SCAN gives Mg3Sn in P63/mmc (remark: doubtful: it includes the strain energy of another functional's geometry) an energy of formation of -0.14 eV/atom.

DFT-PBEsol gives Al1 In1 P1 Sb1 in P3m1, no. 156 a density of states within about 0.2 eV of the Fermi level of 0.084 states/eV per atom.

DFT-PBE gives ZrCu2Cd in Fm-3m a volume of 16.5 Å³/atom.

HSE06@PBE predicts that Hf1 Pt1 S2 Se2 in Pm, no. 6 has a theoretical band gap of 0.86 eV.

RPBE predicts that Hg4 S1 Se1 Te2 in Pmm2, no. 25 (on the lattice of Cd4STe2Se) has a theoretical band gap of 0.00 eV.

Experimentally, TiO2 (I41/amd) has a = 3.784, c = 9.507 Å (anatase) and a density of 3.9 g/cm³ (anatase, specific gravity). DFT-PBE predicts that anatase TiO2 has a lattice constant a of 3.803 Å, a lattice constant c of 9.713 Å, a density of 3.777 g/cm³, a mean distance to the nearest neighbour of 1.948 Å, a shortest distance from O to its first shell of neighbours of 1.948 Å and a longest distance from O to its first shell of neighbours of 2.005 Å.

DFT-PBE gives AgCuO in Cmme a hole mass (harmonic mean over directions) of 0.403 m_e.

DFT (LDA) predicts that zinc-blende AlP in F-43m, no. 216 has a volume of 20.1 Å³/atom.

DFT-r2SCAN gives ZnSiO3 in C2/m (at 6 GPa) a theoretical band gap of 3.31 eV.

Experiment gives Si0.75Ge0.25 (diamond-type random alloy, Fd-3m) a highest zone-centre phonon of 502 cm⁻¹ (film, 300 K, Raman scattering). GFN1-xTB (tight binding) predicts that Ge1 Si3 in P2/m, no. 10 (remark: without LO-TO splitting) has a top optical phonon of 443 cm-1.

r2SCAN+SOC predicts that a two-dimensional crystal of Br6 Cd1 Ge1 has an ionization energy of 7.18 eV.

DFT-PBE predicts that Bi1 Ca2 O6 Ta1 in P4/mmm, no. 123 (remark: without LO-TO splitting) has a top optical phonon of 771 cm-1.

DFT-PBE predicts that Hf1 O4 Zr1 in P-4m2, no. 115 (-1.5% uniaxial strain along [001], other dimensions held) (remark: without LO-TO splitting) has a top optical phonon of 648 cm-1.

SevenNet-l3i5+D3(BJ) (machine-learned potential) predicts that O6 Sc2 Ti1 Y1 in R32, no. 155 (at 10 GPa) has a volume of 11.4 Å³/atom.

revTPSS gives C2 Cr1 Ta3 in P63/mmc, no. 194 a theoretical band gap of 0.00 eV.

DFT-PBE gives Au4 Pt1 in Immm, no. 71 a density of states within about 0.2 eV of the Fermi level of 0.356 states/eV per atom.

Experiment gives CrSBr (Pmmn) at ambient pressure a band gap of 1.5 eV (single crystal, direct, approximate value). HSEsol predicts that CrSBr in Pmmn (at 6 GPa) has a theoretical band gap of 1.39 eV.

DFT-PBEsol gives Mn1 S1 in Cmc21, no. 36 (remark: doubtful) a mean electron mass of 1.39 m_e.

HSE06@PBE gives Ba1 O6 Sn1 Sr1 Zr1 in P42/mmc, no. 131 a theoretical band gap of 5.40 eV.

DFT-PBEsol gives Be2 S1 Te3 Zn2 in Cm, no. 8 (+3% biaxial strain in the (001) plane, other dimensions held) an energy relative to the unstrained cell of 16.26 meV/atom and a mean in-plane stress, positive in tension of 3.692 GPa.

DFT-PBE gives Ge2 Ir1 Ni3 Si2 in Pm, no. 6 (+1.5% biaxial strain in the (100) plane) a volume of 13.9 Å³/atom.

GFN1-xTB (tight binding) predicts that Mo1 Nb1 S4 Se4 W2 in P-6m2, no. 187 has a density of states within about 0.4 eV of the Fermi level of 0.309 states/eV per atom, a shear modulus (Hill average) of 27.22 GPa, a Young's modulus (Hill average) of 70.38 GPa, an elastic constant C11 of 160.0 GPa, an elastic constant C12 of 30.09 GPa and an elastic constant C13 of 11.97 GPa.

vdW-DF-C09 predicts that P-AuBr has a theoretical smallest direct gap of 1.392 eV.

DFT (LDA) predicts that LaYAl2O6 in R32 has a theoretical smallest direct gap of 4.542 eV.